La2ZnS4 (space group P2_1/m)
functional: r²SCAN+rVV10
net magnetic moment μ: 0.0 Bohr magnetons per atom

Cd2CoO4 (space group Fd-3m)
functional: r²SCAN+U
net magnetic moment μ: 0.0 Bohr magnetons per atom

CuInAlTe4 (space group C222_1)
functional: r²SCAN+rVV10
net magnetic moment μ: 0.0 Bohr magnetons per atom

Rb6NiPd2Cr6Te12 (space group Fmmm)
functional: r²SCAN+rVV10
net magnetic moment μ: 0.0 Bohr magnetons per atom

BaAl2Ge (space group Pm)
functional: r²SCAN
net magnetic moment μ: 0.0 Bohr magnetons per atom

ScCrF5 (space group P2_1/c)
functional: r²SCAN+U
remark: the magnetic order is undecided
net magnetic moment μ: 0.6 Bohr magnetons per atom

CoGeNS2 (space group P-3m1)
functional: r²SCAN+rVV10
net magnetic moment μ: 0.0 Bohr magnetons per atom

Zn3FeO4 (space group Pmn2_1)
functional: r²SCAN+U
net magnetic moment μ: 0.0 Bohr magnetons per atom

Ac2Cu2O5 (space group Pbam)
functional: r²SCAN+U
net magnetic moment μ: 0.0 Bohr magnetons per atom

ZnBe2S3 (space group Cc)
functional: r²SCAN+rVV10
net magnetic moment μ: 0.0 Bohr magnetons per atom

PtGe3 (space group Im-3)
functional: r²SCAN
net magnetic moment μ: 0.0 Bohr magnetons per atom

Sc3RhO6 (space group Ia-3)
functional: r²SCAN+rVV10
net magnetic moment μ: 0.0 Bohr magnetons per atom

W2Mn (space group P4/nmm)
functional: r²SCAN
net magnetic moment μ: 0.0 Bohr magnetons per atom

CsNa2YBi2 (space group Pmmn)
functional: r²SCAN
net magnetic moment μ: 0.0 Bohr magnetons per atom

SiB2O5 (space group I4_1/a)
functional: r²SCAN+rVV10
net magnetic moment μ: 0.0 Bohr magnetons per atom

CaCu5-type YCo5
functional: r²SCAN
net magnetic moment μ: 1.3 Bohr magnetons per atom
lab value: saturation moment per atom 1.388 μB

La2Pd3Cu2 (space group Cmcm)
functional: r²SCAN
net magnetic moment μ: 0.0 Bohr magnetons per atom

MgInO2 (space group Pnnm)
functional: r²SCAN
net magnetic moment μ: 0.0 Bohr magnetons per atom

BiFeO4 (space group I4_1md)
functional: HSE
net magnetic moment μ: 0.0 Bohr magnetons per atom

Li2CoMn7Fe2W4O24 (space group P1)
functional: r²SCAN+U
remark: the magnetic order is undecided
net magnetic moment μ: 0.7 Bohr magnetons per atom

Mg4SnO5 (space group R-3m)
functional: r²SCAN+rVV10
net magnetic moment μ: 0.0 Bohr magnetons per atom

Ru2Ag3As5 (space group Cmc21)
functional: r²SCAN+rVV10
net magnetic moment μ: 0.0 Bohr magnetons per atom

CuNiF7 (space group P-1)
functional: r²SCAN
net magnetic moment μ: 0.0 Bohr magnetons per atom

ZnP4 (space group P2_1/c)
functional: LAK
net magnetic moment μ: 0.0 Bohr magnetons per atom

BiHfTaO6 (space group Pna2_1)
functional: HSE
net magnetic moment μ: 0.0 Bohr magnetons per atom

CaC2As2 (space group R3m)
functional: r²SCAN
net magnetic moment μ: 0.0 Bohr magnetons per atom

Ba2(AsO4)F (space group Pnnm)
functional: r²SCAN
net magnetic moment μ: 0.0 Bohr magnetons per atom

Mn2AlC (space group P6_3/mmc)
functional: GGA-PBEsol
net magnetic moment μ: 0.8 Bohr magnetons per atom

CsVF3 (space group R3m)
functional: r²SCAN+U
net magnetic moment μ: 0.0 Bohr magnetons per atom

K3Ti4(CN2)8 (space group P-3m1)
functional: r²SCAN
remark: the magnetic order is undecided
net magnetic moment μ: 0.1 Bohr magnetons per atom

SrCoMnN2 (space group C2)
functional: r²SCAN
net magnetic moment μ: 0.0 Bohr magnetons per atom

Co2In2Si3 (space group R-3m)
functional: r²SCAN
remark: the magnetic order is undecided
net magnetic moment μ: 0.0 Bohr magnetons per atom